Task: estimate the PET-OMat-S (machine-learned potential) result for CSi2 [Imma].
Answer: formation energy per atom 0.4 eV per atom

Q: What does vdW-DF-cx give for ordered Hf0.5Zr0.5 [R-3m] (remark: doubtful: it includes the strain energy of another functional's geometry)?
A: The formation energy per atom is 0.1 eV per atom.

Task: estimate the r2SCAN result for BaFe2PAs [I4mm] (remark: doubtful: it includes the strain energy of another functional's geometry).
Answer: formation energy per atom -0.6 eV per atom

In the lab, CaCd3 (phase not stated) shows a formation enthalpy of -30 kcal/mol (298 K).
Task: estimate the revPBE result for CaCd3 [Pm-3m].
Answer: formation energy per atom -0.2 eV per atom

Q: What does MACE-MPA-0 (machine-learned potential) give for Pd6Ge2Si [P-62m]?
A: The formation energy per atom is -0.6 eV per atom.

Measurements on SrSi2 (I41/amd) find a formation enthalpy of -120.9 kJ/mol, or -0.4177 eV/atom (298 K, Knudsen effusion mass spectrometry and weight loss).
Task: estimate the r2SCAN result for SrSi2 [P4_132].
Answer: formation energy per atom -0.4 eV per atom

Q: What does SevenNet-l3i5 (machine-learned potential) give for Sc2LaS3 [Immm]?
A: The formation energy per atom is -1.9 eV per atom.

Q: What does r2SCAN give for a sheet of VWSe2S2?
A: The formation energy per atom is -0.8 eV per atom.

Task: estimate the PBEsol result for ordered In0.5Ga0.5AlO3 [R3].
Answer: formation energy per atom -2.3 eV per atom

Q: What does PET-OMat-S (machine-learned potential) give for SnGeSi5C5 [Cm]?
A: The formation energy per atom is 0.5 eV per atom.

Task: estimate the optB88-vdW result for TiMoN2O2 [C2/m] (remark: doubtful: it includes the strain energy of another functional's geometry).
Answer: formation energy per atom -1.9 eV per atom

Task: estimate the AM05 result for Sb3As [R3m].
Answer: formation energy per atom 0.0 eV per atom

Task: estimate the r2SCAN+D3(BJ) result for InBiS3 [Cm].
Answer: formation energy per atom -0.5 eV per atom

Q: What does r2SCAN+rVV10 give for Al9Nb2Ti [C2/m] (remark: doubtful: it includes the strain energy of another functional's geometry)?
A: The formation energy per atom is -0.5 eV per atom.

Q: What does SevenNet-l3i5 (machine-learned potential) give for BiTaK4Sb2O12 [I4/mmm]?
A: The formation energy per atom is -1.7 eV per atom.

Task: estimate the PET-OMat-S (machine-learned potential) result for NaAu2CdGe2 [Imm2].
Answer: formation energy per atom -0.2 eV per atom

Q: What does r2SCAN give for NiPdSi [P-62m] (remark: doubtful: it includes the strain energy of another functional's geometry)?
A: The formation energy per atom is -0.6 eV per atom.

Task: estimate the r2SCAN+D3(BJ) result for Al2InN3 [Cmc2_1].
Answer: formation energy per atom -1.2 eV per atom

Q: What does LDA give for ordered TiNiSi0.75Ge0.25 [Pm]?
A: The formation energy per atom is -0.9 eV per atom.

Q: What does r2SCAN+rVV10 give for a sheet of NbWS4 [Cm] (1 layer) (remark: doubtful: it includes the strain energy of another functional's geometry)?
A: The formation energy per atom is -1.0 eV per atom.

Q: What does PBE give for NbTiSn2Ba4O12 [I4/mmm]?
A: The formation energy per atom is -2.6 eV per atom.

Task: estimate the PBE result for InAlO3 [R3c].
Answer: formation energy per atom -2.2 eV per atom

Q: What does PBEsol give for Sc3CuAu2Si3 [Amm2]?
A: The formation energy per atom is -0.8 eV per atom.

Task: estimate the SCAN result for ordered Zn0.5Cd0.5Bi2O6 [Pm] (remark: doubtful: it includes the strain energy of another functional's geometry).
Answer: formation energy per atom -0.8 eV per atom